Simulation summary

Within PBEsol, MgS₃Zn₂ in P3m1 is found to have a formation energy of -1.01 eV per atom.
Within rSCAN, Cl₄CsLi₂Rb in Amm2 (remark: doubtful) is found to have a hole mass (harmonic mean over directions) of 1.719 m_e.
CdS₄Zn₃ in Amm2 ((001) biaxial strain, ε = -1.6%) was studied in MS1, where its energy relative to the unstrained cell equals 3.020 meV/atom and its mean in-plane stress, positive in tension equals -1.322 GPa.
Within r2SCAN, GeMoSi₃V in Cm ((100) biaxial strain, ε = +4.5%) is found to have a longest distance from V to its first shell of neighbours of 2.722 Å and a strain normal to the (100) plane of -1.520 %.
YLu2F3Br6 in C2/m (-0.5% uniaxial strain along [001]) was studied in r²SCAN+D3(BJ), where its lattice constant a equals 5.871 Å, its lattice constant b equals 12.97 Å, its lattice constant c equals 9.056 Å, its density equals 4.874 g/cm³, its mean distance to the nearest neighbour equals 2.435 Å and its shortest distance from F to its first shell of neighbours equals 2.116 Å.
MgSSe₂Zn₂ in P3m1 was studied in HSE06 (remark: doubtful: it includes the strain energy of another functional's geometry), where its formation energy equals -0.85 eV per atom.
Within DD-RSH-CAM, YInSe3 in R3c is found to have a calculated band gap of 1.91 eV.
Within MACE-MPA-0 (machine-learned potential), K₂SO₄ (dipotassium sulfate) in I4/mmm (remark: doubtful: it relaxed to a cell whose proportions differ from the given one's by over 8%) is found to have a volume of 15.1 Å³ per atom. Experiment gives K2SO4 (Pnma) a volume of 15.52 Å³/atom (296 K, diffraction).
Within PBEsol, anatase TiO2 in I41/amd (+1.6% uniaxial strain along [001]) is found to have a volume of 11.4 Å³ per atom. As measured, unstrained TiO2 (I41/amd) has a volume of 12.01 Å³/atom (diffraction).
AlIrTiZn in F4̄3m (-1% uniaxial strain parallel to [111]) was studied in HSE06, where its calculated band gap equals 0.71 eV.
Within r²SCAN+SOC, MnAl (manganese aluminum) in Pm3̄m is found to have a calculated band gap of 0.00 eV.
Within r²SCANh, MgAgAsO4 in Cmcm is found to have a calculated smallest direct gap of 3.345 eV.